First-principles data

InPO4 in P3121 by HSE06@PBE -> calculated band gap 5.05 eV; vs experimental value: InPO4 (Cmcm): band gap = 3.8 eV
trigonal TiS2 (titanium disulfide) in P-3m1, No. 164, +1.5% uniaxial strain along [11-20] by GFN1-xTB (tight binding) (remark: doubtful: it relaxed to a cell whose proportions differ from the given one's by over 8%) -> calculated band gap 0.00 eV; vs experimental value: unstrained TiS2 (1T, P-3m1): band gap = 0.17 eV
tetragonal Cd4HgSe5 in I-4, No. 82 by HSE06@PBE -> calculated band gap 1.05 eV
monoclinic GaB4N3As2 in Cm, No. 8 by HSE06@PBE -> calculated band gap 1.26 eV
cubic Mo2C (dimolybdenum carbide) in Fd-3m, No. 227, on the lattice of Ti2C by RPBE -> calculated band gap 0.00 eV; vs experimental value: unstrained MoC0.5 (alloy, β, hexagonal, P63/mmc): band gap = 0 eV (a metal, no gap)
triclinic Hf2ZrSn3N8 in P1, No. 1 by HSE06@PBE -> calculated band gap 2.22 eV
trigonal GaAlAs2 in P3m1, No. 156 by HSE06@PBE -> calculated band gap 1.46 eV
trigonal WMoSe2Te2 in P3m1, No. 156, +0.75% biaxial strain in the (0001) plane by PBE+D3(BJ) -> calculated band gap 0.59 eV
monoclinic ScAl3O6 in Cm, No. 8 by mBJ -> calculated band gap 5.59 eV
VHfCN in R3m by revPBE -> calculated band gap 0.00 eV
wurtzite BP in P63mc by GW (G0W0@PBE) -> calculated band gap 1.65 eV; vs experimental value: BP (phase not stated): band gap = 2.1 eV (indirect, approximate)
trigonal InGaAl2N4 in P3m1, No. 156, +1% biaxial strain in the (0001) plane by WC -> calculated band gap 1.24 eV
hexagonal SiO2 (silica) in P6222, No. 180, +1% uniaxial strain along [0001], other dimensions held by vdW-DF2 -> calculated band gap 5.48 eV; vs experimental value: unstrained SiO2 (amorphous): band gap = 8.9 eV (approximate)
orthorhombic ScTi3C4 in Cmmm, No. 65, on the lattice of ScTi3N4 by GGA-PBEsol -> calculated band gap 0.00 eV
tetragonal Pb2HfSnO6 in P4/mmm, No. 123 by HSE -> calculated band gap 3.59 eV
Ti3Nb2Ru5 in P2/m by r²SCAN -> calculated band gap 0.00 eV
monoclinic GeSi2O6 in C2, No. 5, -2.4% biaxial strain in the (001) plane by HSE -> calculated band gap 6.82 eV
cubic Al3GaP4 in P-43m, No. 215, -0.75% uniaxial strain along [001] by GGA-PBEsol -> calculated band gap 1.42 eV
tetragonal MgZn2O3 in I-4m2, No. 119, +1% biaxial strain in the (100) plane by GGA-PBE -> calculated band gap 1.44 eV; vs experimental value: MgZn2O3 (alloy, P63mc): band gap = 3.99 eV (film, optical transmission)
trigonal CdZnS2 in P3m1, No. 156, +1% uniaxial strain along [11-20] by GGA-PBE -> calculated band gap 1.27 eV
Sn2GeSi in R3m, at 0.5 GPa by PBEsol0 -> calculated band gap 1.10 eV
monoclinic MgZn3O4 in Cc, No. 9, -1% biaxial strain in the (001) plane by r²SCAN -> calculated band gap 1.84 eV; vs experimental value: Mg0.25Zn0.75O (alloy, wurtzite, P63mc): band gap = 3.8 eV (film, 300 K, optical absorption)
SrTi2SnO6 in P4/mmm by HSE -> calculated band gap 2.57 eV
trigonal LiBS2 (lithium metathioborate) in P3m1, No. 156, -2% uniaxial strain along [0001] by HSE06@PBE (remark: doubtful: the k-points may have missed a band edge, or a crossing of bands) -> calculated band gap 1.75 eV